| crystal | space group | case | measured | theory | theoretical band gap Eg [eV] |
|---|---|---|---|---|---|
| tetragonal Al2B3N5 | I-4m2, no. 119 | at 2.5 GPa | - | DFT-HSE06 | 3.76 |
| trigonal WMo2Se2Te4 | P3m1, no. 156 | -1% biaxial strain in the (0001) plane | - | r²SCAN+rVV10 | 0.72 |
| Al3NPAs | Imm2 | at 5 GPa | - | r²SCAN0 | 2.25 |
| tetragonal Bi2SnTe | I-42d, no. 122 | - | - | DFT-HSE06 | 0.00 |
| tetragonal Ta2VC3 | P4/nmm, no. 129 | - | - | DFT-HSE06 | 0.00 |
| tetragonal HfNbO4 | I-4m2, no. 119 | at 8 GPa | - | HSE03 | 0.00 |
| tetragonal InGa2Bi3 | I-4m2, no. 119 | on the lattice of InGa2Sb3 | - | DFT-HSE06 | 0.00 |
| rhombohedral Al4C3 | R-3m, no. 166 | +1.8% shear strain between [0001] and [11-20] | unstrained Al4C3 (R-3m): band gap = 2.3 eV (single crystal, optical absorption) | DFT-HSE06 | 2.12 |
| orthorhombic GaAl2P3 | Pmn21, no. 31 | - | - | DFT-PBEsol | 1.40 |
| rhombohedral CsBr | R3m, no. 160 | - | CsBr (Pm-3m): band gap = 7.3 eV | DD-r²SCANH | 7.15 |
| NbMnTe4 | P2/m | - | - | PBEsol+DMFT | 0.00 |
| rhombohedral Ni3C | - | +2.4% biaxial strain in the (0001) plane | - | MS0 | 0.00 |
| tetragonal Ag4TiTe4 | I-42m, no. 121 | - | - | PBE0+SOC | 2.04 |
| hexagonal TiCuAl | P63/mmc, no. 194 | - | - | vdW-DF3-opt1 | 0.00 |
| orthorhombic Sr2Zn4AlGaGe2 | Amm2, no. 38 | - | - | r²SCAN+SOC | 0.00 |
| trigonal SiS2 | P3221, no. 154 | - | - | HISS | 4.07 |
| orthorhombic Fr2LuAgI3Br3 | Fmm2, no. 42 | - | - | r²SCAN+SOC | 2.80 |
| rhombohedral LaRuAs2 | R-3m, no. 166 | - | - | TM | 0.00 |
| tetragonal BaCo2C2 | I4/mmm, no. 139 | - | - | LAK | 0.00 |
| Na2TlInBr4 | P2/m | +1.5% uniaxial strain along [100] | - | N12 | 2.62 |
| tetragonal LaZr2Ir2 | I4/mmm, no. 139 | at 2 GPa | - | DFT-PBEsol | 0.00 |
| Ir | I4/mmm | - | Ir (phase not stated): band gap = 0 eV (metallic, no gap) | HSE12 | 0.00 |
| tetragonal CaPt3Si | I4mm, no. 107 | - | - | DFT-HSE06 | 0.00 |
| rhombohedral YMn2Cd | R3m, no. 160 | - | - | PBEsol+DMFT | 0.00 |